- tetragonal ZnGeSn2N4 (I-4, tetragonal): PBEsol lattice parameter a 4.957 Å, cell parameter along the c axis 9.123 Å, crystallographic density D_x 6.391 g/cm³, mean nearest-neighbour (NN) spacing 1.994 Å, shortest bond length from Sn to its first coordination sphere 2.109 Å, distance from Sn to its farthest first-shell neighbor 2.323 Å
- tetragonal VMoCo2Si2 (P-4m2, tetragonal): PBE lattice parameter a 3.876 Å, cell parameter along the c axis 5.487 Å, crystallographic density D_x 6.466 g/cm³, mean nearest-neighbour (NN) spacing 2.370 Å, shortest bond length from V to its first coordination sphere 2.363 Å, distance from V to its farthest first-shell neighbor 2.363 Å
- tetragonal MnFePd3Ni3 (P-4m2, tetragonal): PBEsol lattice parameter a 3.679 Å, cell parameter along the c axis 7.404 Å, crystallographic density D_x 10.04 g/cm³, mean nearest-neighbour (NN) spacing 2.547 Å, shortest bond length from Mn to its first coordination sphere 2.601 Å, distance from Mn to its farthest first-shell neighbor 2.699 Å
- trigonal InGaPSb (P3m1, trigonal), +1.2% biaxial strain in the (0001) plane: PBEsol lattice parameter a 4.276 Å, cell parameter along the c axis 6.923 Å, crystallographic density D_x 5.110 g/cm³, mean nearest-neighbour (NN) spacing 2.494 Å, shortest bond length from Sb to its first coordination sphere 2.636 Å, distance from Sb to its farthest first-shell neighbor 2.825 Å
- tetragonal ErFe2As2 (P4/nmm, tetragonal): PBE lattice parameter a 4.077 Å, cell parameter along the c axis 9.370 Å
- orthorhombic HFeO2 (Cmcm, orthorhombic): PBEsol (remark: not the ground state) lattice parameter a 2.998 Å, cell parameter along the c axis 3.819 Å [experimental value: a = 3.06, b = 12.51, c = 3.87 Å (diffraction, on the paper's own axes)]
- ZrW2Mo (P2/m), at 20 GPa: PBE lattice parameter a 2.757 Å, unit cell dimension b 4.479 Å, cell parameter along the c axis 5.211 Å, crystallographic density D_x 14.57 g/cm³, mean nearest-neighbour (NN) spacing 2.701 Å, shortest bond length from Zr to its first coordination sphere 2.716 Å
- orthorhombic GaAl2N3 (Cmc21, orthorhombic), -0.8% biaxial strain in the (001) plane: PBEsol lattice parameter a 3.112 Å, unit cell dimension b 16.15 Å, cell parameter along the c axis 5.083 Å, crystallographic density D_x 4.310 g/cm³, mean nearest-neighbour (NN) spacing 1.889 Å, shortest bond length from Ga to its first coordination sphere 1.930 Å
- hcp Ni, -0.8% uniaxial strain along [1-100]: PBEsol lattice parameter a 2.434 Å, cell parameter along the c axis 4.021 Å, crystallographic density D_x 9.398 g/cm³, mean nearest-neighbour (NN) spacing 2.434 Å, shortest bond length from Ni to its first coordination sphere 2.434 Å, distance from Ni to its farthest first-shell neighbor 2.457 Å [experimental value: unstrained Ni (cubic, Fm-3m): density = 8.9 g/cm³ (293 K); unstrained Ni (α, hcp, P63/mmc): a = 2.495, c = 4.088 Å (298 K)]
- CdZn5S6 (R3m), -1% uniaxial strain along [0001]: PBEsol lattice parameter a 3.844 Å, cell parameter along the c axis 56.27 Å, crystallographic density D_x 4.370 g/cm³, mean nearest-neighbour (NN) spacing 2.325 Å, shortest bond length from Cd to its first coordination sphere 2.461 Å, distance from Cd to its farthest first-shell neighbor 2.497 Å
- hexagonal WMoO2S2 (P-6m2, hexagonal), -1% biaxial strain in the (0001) plane: PBE+D3(BJ) lattice parameter a 2.939 Å, cell parameter along the c axis 11.28 Å, crystallographic density D_x 7.396 g/cm³, mean nearest-neighbour (NN) spacing 2.224 Å, shortest bond length from S to its first coordination sphere 2.373 Å, distance from S to its farthest first-shell neighbor 2.373 Å
- monoclinic SnGeSiN4 (Pm, monoclinic), +1% uniaxial strain along [100]: PBEsol lattice parameter a 8.027 Å, unit cell dimension b 3.122 Å, cell parameter along the c axis 8.084 Å, crystallographic density D_x 5.110 g/cm³, mean nearest-neighbour (NN) spacing 1.830 Å, shortest bond length from Ge to its first coordination sphere 1.811 Å
- monoclinic Ta5NbN3 (Cm, monoclinic): r2SCAN lattice parameter a 5.287 Å, unit cell dimension b 9.175 Å, cell parameter along the c axis 4.939 Å, crystallographic density D_x 14.41 g/cm³, mean nearest-neighbour (NN) spacing 2.147 Å, angle β between the conventional lattice vectors a and c 90.10 degrees
- RbPbCl3 (Pm-3m), at 2 GPa: LDA lattice parameter a 5.388 Å, crystallographic density D_x 4.236 g/cm³, mean nearest-neighbour (NN) spacing 2.917 Å, average of the 2 shortest interatomic distances from the Cl site 2.694 Å
- RbLi2BaSe4 (I4mm): LDA lattice parameter a 4.064 Å, cell parameter along the c axis 23.42 Å, crystallographic density D_x 4.744 g/cm³, mean nearest-neighbour (NN) spacing 2.780 Å
- orthorhombic MnIr3 (Cmcm, orthorhombic), -2% biaxial strain in the (001) plane: PBEsol lattice parameter a 5.272 Å, unit cell dimension b 9.138 Å, cell parameter along the c axis 4.320 Å, crystallographic density D_x 20.16 g/cm³, mean nearest-neighbour (NN) spacing 2.610 Å, shortest bond length from Ir to its first coordination sphere 2.603 Å
- trigonal YbMn2Sb2 (P-3m1, trigonal): PBEsol lattice parameter a 4.347 Å, cell parameter along the c axis 7.256 Å, crystallographic density D_x 7.363 g/cm³, mean nearest-neighbour (NN) spacing 2.700 Å, shortest bond length from Mn to its first coordination sphere 2.596 Å, distance from Mn to its farthest first-shell neighbor 2.995 Å [experimental value: a = 4.526, c = 7.445 Å (X-ray diffraction)]
- Ga2AlB3N6 (Amm2): PBE+D3(BJ) lattice parameter a 6.212 Å, unit cell dimension b 2.920 Å, cell parameter along the c axis 15.14 Å, crystallographic density D_x 3.420 g/cm³, mean nearest-neighbour (NN) spacing 1.678 Å
- orthorhombic Tl2Ba2CuO6 (Cmce, orthorhombic), -0.8% biaxial strain in the (001) plane: PBE lattice parameter a 5.469 Å, unit cell dimension b 23.66 Å, cell parameter along the c axis 5.618 Å, crystallographic density D_x 7.703 g/cm³, mean nearest-neighbour (NN) spacing 2.150 Å, shortest bond length from Tl to its first coordination sphere 2.030 Å [experimental value: Tl2Ba2CuO6 (Cmce): a = 5.465, b = 23.246, c = 5.497 Å (diffraction, on the paper's own axes); unstrained Tl2Ba2CuO6 (I4/mmm): density = 8.06 g/cm³]
- cubic Cs2RbBiF6 (Fm-3m, cubic): r2SCAN lattice parameter a 9.810 Å, crystallographic density D_x 4.745 g/cm³, mean nearest-neighbour (NN) spacing 2.539 Å [experimental value: a = 9.72 Å (diffraction)]
- hexagonal CrTaS4 (P-6m2, hexagonal): rev-vdW-DF2 lattice parameter a 3.192 Å, cell parameter along the c axis 12.04 Å, crystallographic density D_x 5.646 g/cm³, mean nearest-neighbour (NN) spacing 2.390 Å, shortest bond length from Cr to its first coordination sphere 2.331 Å, distance from Cr to its farthest first-shell neighbor 2.331 Å
- cubic Ni4TiGeO8 (F-43m, cubic), +2.25% biaxial strain in the (111) plane: PBEsol lattice parameter a 8.297 Å, crystallographic density D_x 5.628 g/cm³, mean nearest-neighbour (NN) spacing 1.887 Å, shortest bond length from Ge to its first coordination sphere 1.806 Å, distance from Ge to its farthest first-shell neighbor 1.818 Å, strain perpendicular to the (111) plane -2.316 %
- rhombohedral Cd3Zn4S4Se3 (R3m, rhombohedral): PBEsol lattice parameter a 4.000 Å, cell parameter along the c axis 69.41 Å, crystallographic density D_x 4.993 g/cm³, mean nearest-neighbour (NN) spacing 2.402 Å
- rhombohedral CdMnC2O6 (R-3, rhombohedral): PBE+U lattice parameter a 4.926 Å, cell parameter along the c axis 16.24 Å